Computed values

We ran r²SCAN on Ni2GeS4 (Fd-3m) and found that its crystallographic density D_x is 4.530 g cm⁻³, its ⟨d_NN⟩ is 2.327 angstrom, its lattice constant a is 9.772 angstrom and its d_avg (S site to first-shell neighbours) is 2.327 angstrom. We ran r²SCAN on zinc selenide (P42/mnm) ((100) plane strained biaxially by +0.75%) and found that its electron band mass is 0.14 m_e. In the lab, unstrained ZnSe (cubic, F-43m) shows an electron mass of 0.17 m_e. When CsCl3 (R-3m) is calculated with r²SCAN, the E_form is -1.17 eV/atom. We ran OFR2 on AgAl5 (P4/mmm) and found that its computed energy gap is 0.00 eV. We ran rVV10 on hexachlorobenzene (C6Cl6) and found that its cell volume per atom is 18.2 Å³/atom. We ran PBEsol on YSc2S3 (P-3m1) and found that its E_form is -2.03 eV/atom. When scandium digermanide (Cmcm) ((001) plane strained biaxially by -1.6%) is calculated with HISS, the cell volume per atom is 17.7 Å³/atom. We ran PBEsol on C15 LaOs2 and found that its density of electronic states g(E) within roughly 0.2 eV on either side of the Fermi level is 1.286 states/eV per atom, its second-order elastic constant C11 is 191.2 GPa, its second-order elastic constant C12 is 203.5 GPa and its second-order elastic constant C44 is 11.06 GPa. When ZrRuSi (Pnma) (+2.4% uniaxial strain parallel to [001]) is calculated with BEEF-vdW, the computed energy gap is 0.00 eV. Experiment gives unstrained ZrRuSi (Fe2P type, P-62m) a band gap of 0 eV (a metal, no gap). When POF (P21) (+1.2% uniaxial strain along [001]) is calculated with GLLB-SC, the electron band mass is 1.63 m_e. We ran SevenNet-0 (machine-learned potential) on La4Ni8AgPtSb6 (I-42m) (remark: without LO-TO splitting) and found that its highest optical phonon frequency at Γ is 231 cm^-1. When Pb2MgS3 (I4/mmm) (in the unit cell of Pb2CdS3) is calculated with HSE06, the computed energy gap is 1.86 eV. We ran PBEsol on Co4CuAl5 (P4/mmm) and found that its lowest zone-center optical phonon frequency (negative if imaginary) is 102.3 cm^-1. We ran PBEsol on PbHfS3 (Pm-3m) and found that its cell volume per atom is 23.7 Å³/atom. In the lab, PbHfS3 (Pnma) shows a volume of 23.40 Å³/atom (diffraction). When CaNi2As2 (P4/nmm) ((001) plane strained biaxially by -1.5%) is calculated with PBEsol+DMFT, the largest persistent d-electron local moment in the paramagnet is 0.103 Bohr magnetons, the max. d-shell μ_inst is 0.982 Bohr magnetons and the mass enhancement factor is 1.311. We ran r²SCAN on ordered Rb0.5Na0.5ScS2 (P-6m2) and found that its E_form is -2.01 eV/atom.